CdCN₂ (R3̄m), -0.8% biaxial strain in the (0001) plane / vdW-DF3-opt1 / V/N 13.0 Å³/atom; vs experiment: unstrained CdCN2 (R-3m): volume 13.10 Å³/atom (diffraction)
La3FeIn (Pm-3m) / DFT-PBEsol / V/N 27.8 Å³/atom
Ga₃Se₂S (P3m1) / PET-MAD-S 1.6+D3(BJ) (machine-learned potential) / V/N 23.3 Å³/atom
Ag₂SbGaTe₄ (C2) / DFT (r2SCAN) / V/N 34.0 Å³/atom
Sb₂Se₂Te (R3̄m), +1% uniaxial strain along [11-20] / DFT (LDA) / V/N 27.2 Å³/atom; vs experiment: unstrained Sb2Se2Te (R3m): volume 28.79 Å³/atom (diffraction)
MnFeCo₂Ni (Fmm2), -1.2% biaxial strain in the (001) plane / SevenNet-0 (machine-learned potential) (remark: doubtful: it relaxed to a cell whose proportions differ from the given one's by over 8%) / V/N 10.6 Å³/atom
Chevrel-phase Mo₃Te₄, -1.6% biaxial strain in the (11-20) plane / hybrid DFT (HSE06) / V/N 25.4 Å³/atom; vs experiment: unstrained Mo3Te4 (R-3): volume 24.94 Å³/atom (293 K, diffraction)
Zn₄SbP₃I₄ (Cm) / rev-vdW-DF2 / V/N 28.9 Å³/atom